| formula | symmetry | system | functional | remark | result | measured |
|---|---|---|---|---|---|---|
| Sr2Ni4Mg5Zn | #65 | - | BLYP | - | DOS within ~0.4 eV of E_F 0.565 states/eV per atom | - |
| FePtCu2 | #119 | - | DFT-PBEsol | - | DOS within ~0.4 eV of E_F 0.707 states/eV per atom; spin polarization near the Fermi level -56.76 %; maximum spin magnetic moment on a single atom 2.949 μB | - |
| Y3PS2 | #164 | (11-20) face, d_slab = 7.8 Å | SevenNet-l3i5 (machine-learned potential) | - | surface formation energy 1.05 J/m2 | - |
| Cu3TaTe4 | #215 | Bi_Te, 1 out of 16 | DFT-HSE06 | doubtful: it includes the strain energy of another functional's geometry | substitution energy E_sub 2.20 eV | - |
| Cu2MnGeS4 | Pmn21 | neutral H interstitial, 32-atom cell | MS1 | - | total spin magnetic moment of the cell 19 μB; maximum spin magnetic moment on a single atom 4.356 μB | - |
| ZrSnO4 | #88 | - | mBEEF | - | mean atomic volume 11.5 Å^3/atom | - |
| CaRuRhAs2 | #119 | - | DFT-r2SCAN | - | formation enthalpy -0.81 eV atom⁻¹ | - |
| Ta8Mo | #139 | - | DFT-PBEsol | - | compression modulus 216 GPa | - |
| Sr2AuBi | P4/mmm | neutral Sr vacancy, 32-atom cell, from the pure elements | r²SCAN+SOC | doubtful: it includes the strain energy of another functional's geometry | defect formation energy 2.25 eV | - |
| Ta2WMoN4 | #156 | - | DFT-r2SCAN | - | DOS within ~0.4 eV of E_F 0.293 states/eV per atom | - |
| BaRuPtO6 | #149 | neutral V_O, calculated in a cell of 27 atoms | PBEsol+DMFT | - | largest long-lived d-shell local moment in the paramagnetic state 2.049 μB; largest instantaneous d-shell magnetic moment 2.471 μB | - |
| MgV2Rh3 | P4/mmm | - | DFT-HSE06 | - | calculated VBM–CBM gap 0.00 eV | - |
| LaYCrN4 | #11 | (110) face, d_slab = 7.6 Å | MACE-MPA-0 (machine-learned potential) | - | surface formation energy 1.16 J/m2 | - |
| β-MoGe2 | #139 | Pb_Mo, 20% Pb substitution | optB88-vdW | - | DOS within ~0.4 eV of E_F 0.465 states/eV per atom | - |
| Fe2Co19Pd9 | #189 | pair in the middle configuration | BEEF-vdW | doubtful: it includes the strain energy of another functional's geometry | pair association energy (negative favors association) 0.017 eV | - |
| Ba2Hg | I4/mmm | Ga substituting for Hg, 1 in 9 | DFT-PBEsol | - | substitution energy E_sub 0.33 eV | - |
| Ba2Sr6Ca | #12 | (100) face, d_slab = 12.5 Å | DFT-PBEsol | doubtful | DOS within ~0.2 eV of E_F 1.605 states/eV per atom | - |
| YSc4AlN6 | C2/m | (100) surface, 14.2 Å film | r²SCAN+D3(BJ) | - | EA 2.87 eV | - |
| Cs7Fe4F15 | #14 | Ga_Fe (site 1 of 2), 1 out of 8 | PBE0 | doubtful | calculated largest gap near E_F 1.962 eV | - |
| HfTaSi2C4 | #156 | (11-20) face, d_slab = 4.9 Å | r²SCAN+SOC | doubtful: it includes the strain energy of another functional's geometry | surface formation energy 2.01 J/m2 | - |
| Ti8Si2C3N3 | #164 | - | DFT-PBEsol | - | formation enthalpy -1.29 eV atom⁻¹ | - |
| Bi2Se2Te | #71 | (100) face, d_slab = 10.6 Å | rev-vdW-DF2 | - | calculated VBM–CBM gap 0.49 eV | bulk Bi2Se2Te (alloy, R-3m): band gap = 0.25 eV (ARPES at 10-80 K) |
| TiSbSe4 | - | sheet | DFT-HSE06 | - | DOS within ~0.4 eV of E_F 0.262 states/eV per atom | - |
| Sc4Pt3Ga | #166 | (11-20) face, d_slab = 4.6 Å | DFT-r2SCAN | - | vacuum work function 3.61 eV | - |